{"compound": "Ho3AlC3", "space_group": "Pmma", "method": "r2SCAN+rVV10", "atomic volume [Å^3/atom]": 17.3}
{"compound": "MgCdZn2Te4", "space_group": "I-42m", "method": "HSE06+D3", "atomic volume [Å^3/atom]": 30.1}
{"compound": "Na4Bi2O5", "space_group": "P-1", "method": "DFT-HSE06", "atomic volume [Å^3/atom]": 15.9}
{"compound": "Rh2NbIn", "space_group": "Fm-3m", "method": "r2SCAN+rVV10", "atomic volume [Å^3/atom]": 16.1}
{"compound": "Ti3Al5", "space_group": "P4/mmm", "system": "no spin", "method": "DFT-r2SCAN", "atomic volume [Å^3/atom]": 15.9}
{"compound": "Ho(TeO3)Cl", "space_group": "Pnma", "expt.": "volume 19.18 Å³/atom (diffraction)", "method": "r2SCAN+rVV10", "atomic volume [Å^3/atom]": 18.8}
{"compound": "Hf4Cd4InAl", "space_group": "Cmmm", "system": "no spin", "method": "r2SCAN+rVV10", "atomic volume [Å^3/atom]": 20.1}
{"compound": "LaPd2Au4", "space_group": "I4/mmm", "method": "DFT-r2SCAN", "atomic volume [Å^3/atom]": 19.2}
{"compound": "Cs8K8Pb15AuCl48", "space_group": "P1", "method": "r2SCAN+rVV10", "atomic volume [Å^3/atom]": 32.7}
{"compound": "Sn24Ge7VTe32", "space_group": "R3m", "method": "r2SCAN+rVV10", "atomic volume [Å^3/atom]": 31.0}
{"compound": "CuAl7Ti8N16", "space_group": "P-1", "method": "DFT-r2SCAN", "atomic volume [Å^3/atom]": 9.0}
{"compound": "NaBiCl4", "space_group": "P2/c", "method": "DFT-r2SCAN", "atomic volume [Å^3/atom]": 28.5}
{"compound": "SrCaSn", "space_group": "Pnma", "expt.": "volume 35.12 Å³/atom (diffraction)", "method": "HSE06+D3", "atomic volume [Å^3/atom]": 33.0}
{"compound": "CdMn23F48", "space_group": "P1", "method": "r2SCAN+U", "atomic volume [Å^3/atom]": 13.0}
{"compound": "In4SeS5", "space_group": "P3m1", "method": "r2SCAN+rVV10", "atomic volume [Å^3/atom]": 24.6}
{"compound": "Sc31WAg32", "space_group": "Im-3m", "method": "DFT-r2SCAN", "atomic volume [Å^3/atom]": 19.8}
{"compound": "SrGa2O(BO3)2", "space_group": "R-3c", "expt.": "SrGa2O(BO3)2 (Cmcm): volume 11.67 Å³/atom (diffraction)", "method": "DFT-r2SCAN", "atomic volume [Å^3/atom]": 14.7}
{"compound": "ZnAlSbTe", "space_group": "Pmn2_1", "method": "r2SCAN+rVV10", "atomic volume [Å^3/atom]": 28.7}
{"compound": "Fe2Pt", "space_group": "I4/mmm", "method": "DFT-r2SCAN", "atomic volume [Å^3/atom]": 13.4}
{"compound": "Sr2VN3", "space_group": "C2/c", "method": "DFT-r2SCAN", "atomic volume [Å^3/atom]": 16.1}
{"compound": "Ag2HgGeSe3S", "space_group": "Cm", "method": "HSE06+D3", "atomic volume [Å^3/atom]": 24.5}
{"compound": "Y3PdSi2", "space_group": "Pnma", "method": "DFT-r2SCAN", "atomic volume [Å^3/atom]": 22.9}
{"compound": "maricite-type AgMnVO4", "method": "r2SCAN+U", "atomic volume [Å^3/atom]": 12.5}
{"compound": "Cu2SiSe2S", "space_group": "Cmc21", "method": "r2SCAN+rVV10", "atomic volume [Å^3/atom]": 19.2}